| Compound | Space group | Case | experimental value | Functional | Remark | Result |
|---|---|---|---|---|---|---|
| Co1 Mn1 Pd3 Pt3 | #115 | - | - | DFT-PBE | - | spin polarisation in the vicinity of the Fermi level -24.72 %; largest single-site spin moment (m_max) 3.855 μB |
| TaVO5 | Pm | - | TaVO5 (Pnma): volume = 16.19 Å³/atom (diffraction) | DFT-PBEsol | - | cell volume per atom 12 Å³ per atom |
| ZnSO4 | F-43m | - | - | HSE06@PBE | - | theoretical smallest direct gap 6.218 eV |
| Nb3CrN4 | Imm2 | at 3 GPa | - | DFT (r2SCAN) | - | cell volume per atom 10 Å³ per atom |
| O4 Pb1 Ti1 | #65 | +2.4% biaxial strain in the (001) plane | - | DFT-PBEsol | - | CBM effective mass 0.27 m_0 |
| 1T-hafnium disulfide | - | - | - | DFT (LDA) | - | cell volume per atom 21 Å³ per atom |
| β-tantalum | #136 | +1% biaxial strain in the (001) plane, other dimensions held | - | SevenNet-0 (machine-learned potential) | - | energy relative to the unstrained structure 4.883 meV per atom; average in-plane stress (tensile positive) 4.063 GPa |
| Mo1 N2 W1 | #156 | +2% biaxial strain in the (10-10) plane | - | DFT-PBEsol | doubtful | ⟨vF⟩ 3.488 10⁵ m/s |
| NbW2MoSi8 | P2/m | +0.5% biaxial strain in the (010) plane | - | DFT (LDA) | - | cell parameter a 6.437 angstrom; cell length b 3.188 angstrom; cell length c 8.550 angstrom; mass density 7.979 g/cm³; mean nearest-neighbour distance 2.608 angstrom; minimum distance from Mo to its nearest neighbors 2.607 angstrom |
| tin dioxide | #20 | - | SnO2 (P42/mnm): volume = 11.91 Å³/atom (diffraction) | SevenNet-0+D3(BJ) (machine-learned potential) | - | cell volume per atom 21 Å³ per atom |
| Al3 As2 Sb1 | #44 | -1% biaxial strain in the (001) plane | - | DFT-PBEsol | - | first-shell As bond distance (max.) 2.477 angstrom; strain component in the direction normal to (001) 1.007 % |
| TaTiN | P31m | - | - | PET-OMAD-S (machine-learned potential) | - | C44 132.3 GPa; Hill-averaged Poisson ratio 0.270; vL (polycrystal) 6.009 km s⁻¹; polycrystalline transverse sound velocity 3.374 km s⁻¹; elastic Debye temperature θD 481.7 K |
| In4TeSeS2 | P3m1 | - | - | PET-MAD-S 1.6+D3(BJ) (machine-learned potential) | - | B0 29 GPa |
| O3 Sc1 Y1 | #161 | - | O3 Sc1 Y1 (phase not stated): band gap = 5.8 eV (film, co-sputtered on Ge) | revPBE | - | theoretical electronic band gap 4.6 eV |
| Ag1 As1 Cl1 In1 | #24 | - | - | optB88-vdW | - | cell volume per atom 29 Å³ per atom |
| Cr2 Mn1 O6 Ti1 | #146 | - | - | DFT-PBEsol | - | CBM effective mass 1.70 m_0 |